Calculated properties

In the lab, IrSi3 (P63mc) shows a volume of 13.57 Å³/atom (diffraction). OFR2 gives IrSi3 (space group P6_3mc) a volume of 15.4 Å³/atom.
As measured, Cs4PbBr6 (R-3c) has a volume of 42.74 Å³/atom (293 K, diffraction). LDA gives rhombohedral Cs4PbBr6 a volume of 38.5 Å³/atom.
HSEsol gives Zr5Sn3 (space group P6_3/mcm) a volume of 22.0 Å³/atom.
Measurements on Ca5(PO4)3F (P63/m) find a volume of 12.55 Å³/atom (diffraction). optB88-vdW predicts that Ca5(PO4)3F (space group P6_3/m) has a volume of 12.5 Å³/atom.
Experimentally, NiCO3 (R-3c) has a volume of 9.05 Å³/atom (diffraction). r2SCAN+rVV10 gives NiCO3 (space group R-3c) a volume of 8.8 Å³/atom.
In the lab, InNbO4 (P2/c) shows a volume of 11.96 Å³/atom (diffraction). HSE06+D3 predicts that wolframite InNbO4 has a volume of 11.8 Å³/atom.
Measurements on LiBa4Ga5Se12 (P-421c) find a volume of 27.35 Å³/atom (93 K, diffraction). B3LYP predicts that LiBa4Ga5Se12 (space group P-421c) has a volume of 29.7 Å³/atom.
As measured, PbBi2S4 (Pnma) has a volume of 24.86 Å³/atom (diffraction). HSE predicts that PbBi2S4 (space group Pnma) (remark: it relaxed far from the starting structure) has a volume of 26.2 Å³/atom.